DFT results

## Cs2TlMnCl6, (110) film, about 8 Å thick (on the ordered crystal's own axes), with I for the outermost Cl
PBEsol+U results
density of electronic states g(E) within roughly 0.2 eV on either side of the Fermi level: 0.220 states/eV per atom
spin polarisation in the vicinity of the Fermi level: 26.86 %
maximum spin magnetic moment on a single atom: 4.338 Bohr magnetons

## La$_{6}$Au$_{3}$Cd$_{2}$Cu$_{10}$Sn$_{9}$ in P2, no. 3, distant dopant pair
PET-OMAD-S (machine-learned potential) results
defect–defect interaction energy (negative if attractive): 0.134 eV

## Ga2PSb in I-42d, (110) surface, 8.2 Å film
DFT-r2SCAN results
electron affinity: 3.97 eV

## AsP in R$\bar{3}$m, no. 166, tellurium replacing phosphorus, 1 in every 26 substituted
HSE06+D3(BJ) results
remark: doubtful: it includes the strain energy of another functional's geometry
energy of substitution: 1.50 eV

## YAuSi in P$\bar{6}$m2, no. 187, neutral gold vacancy, 36-atom supercell, referenced to the pure elements
DFT-r2SCAN results
E$_{form}$: 2.33 eV

## HfNb$_{2}$V$_{3}$N$_{6}$ in P3m1, no. 156, molybdenum replacing niobium (site 2 of 2), 1 in every 8 substituted
DFT-r2SCAN results
unit-cell edge length a: 2.896 Å
unit cell dimension c: 16.07 Å
average of the 6 shortest interatomic distances from the doping site: 2.153 Å
volume change per atom: -0.393 %

## Sr$_{2}$AgAl in P2$_{1}$/m, no. 11, (100) facet, 11.9 Å slab
DFT-r2SCAN results
density of electronic states g(E) within roughly 0.2 eV on either side of the Fermi level: 0.646 states/eV per atom

## Co2Ni3Si10 in Immm
revTPSS results
remark: doubtful: it includes the strain energy of another functional's geometry
formation energy per atom: -0.52 eV per atom

## HfWZn$_{4}$ in F$\bar{4}$3m, no. 216, neutral nitrogen at an interstitial site, 24-atom supercell, referenced to the pure elements
AM05 results
remark: doubtful: it includes the strain energy of another functional's geometry
E$_{form}$: -0.54 eV

## Al$_{3}$B$_{5}$N$_{5}$P$_{3}$ in Cm, no. 8, two-dimensional crystal, 2 layers thick
PET-MAD-S 1.6+D3(BJ) (machine-learned potential) results
energy of cleavage: 0.33 J/m2

## La$_{2}$Pd$_{4}$Ge$_{3}$Si in P$\bar{4}$m2, no. 115, neutral germanium vacancy (5-fold site), periodic cell with 30 atoms
DFT-PBEsol results
density of electronic states g(E) within roughly 0.4 eV on either side of the Fermi level: 0.568 states/eV per atom

## CrPd$_{4}$ in I4/m, no. 87
DFT-HSE06 results
remark: not the ground state; doubtful: it includes the strain energy of another functional's geometry
formation energy per atom: -0.20 eV per atom

## Ca$_{4}$CdAg$_{3}$ in Im$\bar{3}$m, no. 229
PET-OMat-S (machine-learned potential) results
K$_{0}$: 34 GPa

## zirconium trisulphide (ZrS$_{3}$) in P2$_{1}$/m, no. 11
r2SCAN+D3(BJ) results
K$_{0}$: 44 GPa

## ScPd$_{2}$Ga in P6$_{3}$/mmc, no. 194
r2SCAN+SOC results
remark: doubtful: it includes the strain energy of another functional's geometry
formation energy per atom: -0.88 eV per atom

## Zn$_{5}$S$_{4}$Te in I$\bar{4}$, no. 82, (100) facet, 17.4 Å slab
DFT-HSE06 results
electron affinity: 3.75 eV

## RuLaCa2O6 in Pc, Cl-on-O substitution (Cl(O)) (site 4 of 6), 1 out of 24
HSE12s results
remark: not the ground state
theoretical HOMO-LUMO gap: 1.653 eV
total spin magnetic moment of the cell: 11 Bohr magnetons
maximum spin magnetic moment on a single atom: 1.990 Bohr magnetons

## Sr$_{2}$B$_{4}$SnPbS$_{12}$ in P$\bar{1}$, no. 2
SevenNet-l3i5+D3(BJ) (machine-learned potential) results
K$_{0}$: 34 GPa

## MgZn3S4 in P3m1, Br substituting for S (site 7 of 8), 1 in 24
DFT-HSE06 results
theoretical largest spacing between adjacent energy levels near the Fermi level: 2.989 eV
theoretical HOMO-LUMO gap: 0.000 eV
observed: Zn0.75Mg0.25S (alloy, P63mc): band gap 3.95 eV (film, 300 K, optical transmission)

## V2AlC MAX phase in P63/mmc, Ir substituting for V, 1 in 16
r2SCAN+SOC results
density of electronic states g(E) within roughly 0.4 eV on either side of the Fermi level: 0.544 states/eV per atom

## Cs$_{2}$PoI$_{6}$ in Fm$\bar{3}$m, no. 225, (111) facet, 6.8 Å slab
DFT-HSE06 results
theoretical minimum direct band gap: 2.852 eV

## NbN in Pm-3m
PBEsol+DMFT results
largest local d moment surviving at long times in the paramagnet: 0.119 Bohr magnetons
maximum short-time (τ = 0) d-shell moment: 1.618 Bohr magnetons
QP mass enhancement: 1.109

## AuLi4 in I4/m
HSEsol+SOC results
density of electronic states g(E) within roughly 0.4 eV on either side of the Fermi level: 0.295 states/eV per atom

## VCoGe in Pnma, no. 62
DFT-r2SCAN results
formation energy per atom: -0.25 eV per atom